Simulation summary

[r2SCAN+rVV10] inverse spinel MgIn2S4 (Imma): volume = 22.0 Å³/atom [measured: MgIn2S4 (Fd-3m): volume = 21.80 Å³/atom (diffraction)]